{"compound": "(130)-oriented Zr3GaO surface", "space_group": "Cmcm", "method": "LDA", "surface energy γ [J/m2]": 1.8}
{"compound": "MgPt", "space_group": "P213", "method": "r2SCAN", "total magnetic moment per atom [μB per atom]": 0.0}
{"compound": "(10-11)-oriented hexagonal antiperovskite Ba3SbN surface", "method": "r²SCAN+rVV10", "remark": "may be polar", "surface energy γ [J/m2]": 0.7}
{"compound": "CuC6O2NH4", "space_group": "P2_1/c", "method": "r²SCAN+rVV10", "shear modulus [GPa]": 7, "elastic modulus [GPa]": 19}
{"compound": "LiCaBi", "space_group": "Pnma", "method": "r2SCAN", "total magnetic moment per atom [μB per atom]": 0.0}
{"compound": "Cu2C3Se3", "space_group": "P-1", "system": "(111) surface", "method": "the study of adsorption in HSE06+D4 (starting from r²SCAN's structures)", "energy of adsorption of hydrogen from D4-corrected HSE06 [eV]": 0.407}
{"compound": "RuAsTe", "space_group": "P2_1/c", "method": "r2SCAN", "volume per atom [Å^3/atom]": 20}
{"compound": "NdAlO3", "space_group": "R-3c", "measured": "density 7030 kg/m³", "method": "r2SCAN", "ρ [g/cm^3]": 6.86, "energy relative to competing phases [meV atom⁻¹]": -74}
{"compound": "TmFe4Si2", "space_group": "Pnnm", "system": "neutral Fe vacancy defect, under iron-rich conditions", "method": "r2SCAN", "ΔEf [eV]": 1.6}
{"compound": "(210)-oriented BaSn3S4 surface", "space_group": "P2_1/m", "method": "r²SCAN+rVV10", "IE (semilocal DFT) [eV]": 3.83, "χ (semilocal DFT) [eV]": 2.98}
{"compound": "La11V4O26", "space_group": "P-1", "system": "(010) surface", "method": "r2SCAN", "energy of adsorption of H2O (r²SCAN meta-GGA) [eV]": -0.91}
{"compound": "(001)-oriented ZrNbTc surface", "space_group": "I4mm", "method": "the study of adsorption in BEEF-vdW (on RPBE's structures)", "standard deviation of the hydrogen adsorption energy over the BEEF-vdW ensemble [eV]": 0.09}
{"compound": "NbSiO4", "space_group": "I4_1/a", "method": "r2SCAN", "largest atom-resolved magnetic moment [μ_B]": 0.55, "volume magnetization μ0M [T]": 0.00, "energy of the lowest non-ferromagnetic order relative to the ferromagnetic state [meV per magnetic atom]": -8}
{"compound": "Al2Te2Se", "space_group": "Cc", "system": "(010) surface, slab: large", "method": "the study of adsorption in HSE06 (starting from r²SCAN+rVV10's structures)", "adsorption energy E_ads of CO calculated with the HSE06 hybrid functional [eV]": -0.50}
{"compound": "Y3VO6", "space_group": "Cmc21", "method": "r²SCAN+U", "remark": "the magnetic order is undecided", "total magnetic moment per atom [μB per atom]": 0.2}
{"compound": "InGaS3", "space_group": "Cmc2_1", "measured": "InGaS3 (P61): band gap 2.73 eV (imaging spectroscopic ellipsometry)", "method": "HSE06", "calculated bandgap energy [eV]": 2.6}
{"compound": "Mg3MoO6", "space_group": "R-3", "method": "HSE06 with spin-orbit coupling", "difference between the direct and fundamental band gaps (HSE06+SOC) [eV]": 0.12, "HSE06 band gap reduction due to spin-orbit coupling [eV]": 0.01}
{"compound": "Ca3InP3", "space_group": "Pnma", "method": "r2SCAN", "volume per atom [Å^3/atom]": 24}
{"compound": "wurtz-stannite Cu2CdSiSe4", "method": "r2SCAN", "ρ [g/cm^3]": 5.41, "energy relative to competing phases [meV atom⁻¹]": -3, "crystal binding energy relative to isolated atoms [eV atom⁻¹]": 3.43}
{"compound": "Hf3CAs", "space_group": "Cmcm", "method": "r2SCAN", "volume per atom [Å^3/atom]": 16}
{"compound": "CaHf2OsIr2", "space_group": "P-3m1", "method": "r2SCAN", "ρ [g/cm^3]": 15.20, "crystal binding energy relative to isolated atoms [eV atom⁻¹]": 6.83, "total DOS at the Fermi energy [per eV per atom]": 0.285}
{"compound": "DyMg4O(BO3)3", "space_group": "Cm", "method": "PBEsol", "f → unoccupied band transition energy within Hubbard-I [eV]": 5.6}
{"compound": "(10-14)-oriented ZnSnBiSb surface", "space_group": "R3m", "method": "r²SCAN+rVV10", "surface energy γ [J/m2]": 0.6}
{"compound": "Rb24Pb7SnF48", "space_group": "P-1", "method": "r2SCAN", "shear modulus [GPa]": 11, "elastic modulus [GPa]": 28}